An atomically thin sheet of CdCaCl4 (uniaxial strain of +3% in the sheet plane, transverse to the shortest primitive vector, no Poisson relaxation) was studied in r²SCAN, where its EA equals 3.79 eV.
Ga3Mg (space group Pm-3m) was studied in BLYP, where its atomic volume equals 20.8 Å³/atom.
Cu3Au-type Ir3Pa (ε_biax = -2.4% in the (001) plane) was studied in PET-MAD-S 1.6 (machine-learned potential) (remark: without LO-TO splitting), where its ω_max(Γ) equals 178 cm⁻¹.
Cd3SeTe2 (space group Imm2) was studied in GGA-PBE, where its hole effective mass (harmonic mean over directions) equals 0.114 m₀.
TiSiO4 (space group Pmn21) was studied in MACE-MPA-0 (machine-learned potential), where its bulk elastic modulus equals 237 GPa.
Cu3Co (space group Fm-3m) was studied in r²SCAN, where its DOS within ~0.2 eV of EF equals 0.439 states/eV per atom, its mean magnitude of the group velocity on the Fermi surface equals 7.535 10⁵ m/s, its spin polarisation near the Fermi level equals -33.56 % and its largest on-site spin moment equals 1.917 μB.
Within GGA-PBE, ZnNd2O4 (space group I4/mmm) is found to have a calculated electronic band gap of 0.00 eV.
WHfEuKO6 (space group F-43m) was studied in SevenNet-0 (machine-learned potential), where its atomic volume equals 13.6 Å³/atom.
Within rev-vdW-DF2, SnMoS4 (space group P-6m2) is found to have an elastic constant C11 of 171.1 GPa, an elastic constant C12 of 53.42 GPa, an elastic constant C13 of 12.74 GPa, an elastic constant C33 of 49.13 GPa and an elastic constant C44 of -26.62 GPa.
ordered Sr0.875Ca0.125TiO3 (space group Pm-3m) (ε_biax = -1% in the (111) plane) was studied in GGA-PBE, where its a-axis length equals 7.833 Å, its ρ equals 4.908 g/cc, its mean nearest-neighbor separation equals 2.114 Å, its shortest Sr nearest-neighbour distance equals 2.746 Å, its distance from strontium to the furthest atom in its first coordination sphere equals 2.804 Å and its strain component in the direction normal to (111) equals 0.645 %.
HfFe6Ge6-type Sn6Mn6Lu (ε_biax = +2% in the (0001) plane) was studied in GGA-PBE, where its DOS within ~0.4 eV of EF equals 0.603 states/eV per atom, its spin polarisation near the Fermi level equals -17.33 %, its largest on-site spin moment equals 2.286 μB, its energy relative to the unstrained structure equals 10.79 meV/atom and its mean in-plane stress σ∥ (positive = tensile) equals 4.813 GPa. In experiments on unstrained Sn6Mn6Lu (P6/mmm), the ordered moment is 2.15 μB (for Mn, roughly, at 2 K, by neutron diffraction).
PtIrTa5Nb (space group Pmm2) (ε_biax = +1% in the (100) plane) was studied in PET-MAD-S 1.6 (machine-learned potential), where its atomic volume equals 17.1 Å³/atom.
MoSn2S6 (space group C2/m) (+1% uniaxial strain along [100]) was studied in rev-vdW-DF2, where its distance from tin to the furthest atom in its first coordination sphere equals 2.643 Å and its avg. transverse strain εT equals -0.340 %.
An atomically thin sheet of SnPbO2 (+4% in-plane biaxial strain) was studied in WC, where its energy relative to the unstrained structure equals 20.54 meV/atom and its mean in-plane 2D stress (positive = tensile) equals 2.130 N/m.
Within GGA-PBE, AuSrAs (space group P63/mmc) (ε_biax = +1.5% in the (10-10) plane) is found to have an atomic volume of 26.0 Å³/atom.
Within r²SCAN, NbHfSi2O8 (space group P2) (remark: doubtful) is found to have a DOS within ~0.4 eV of EF of 0.310 states/eV per atom.
SnPb3Br8 (space group P-6m2) was studied in DFT-LDA, where its calculated electronic band gap equals 2.08 eV.
TiBiKO4 (space group P4/nmm) was studied in AM05, where its frequency of the lowest Γ-point optical mode (negative values denote imaginary frequencies) equals -141.9 cm⁻¹.
Within r²SCAN, Ti3C2Ge (space group P63/mmc) is found to have a ΔEf of -0.99 eV atom⁻¹.
Within PW91, Sc2S2Se (space group I-4m2) (at 1.5 GPa) is found to have an atomic volume of 23.8 Å³/atom.
Within r²SCAN, Mo3VCs2O12 (space group C2) is found to have a largest on-site spin moment of 0.930 μB.
AlPO4 (space group Pnma) was studied in r²SCAN, where its calculated direct band gap equals 6.617 eV.
Within SevenNet-0+D3(BJ) (machine-learned potential), Sn3SSe5 (space group P3m1) is found to have a bulk elastic modulus of 40 GPa.
HfNbTi2O8 (space group C2/m) was studied in WC (remark: doubtful), where its DOS within ~0.4 eV of EF equals 0.333 states/eV per atom and its spin polarisation near the Fermi level equals 33.86 %.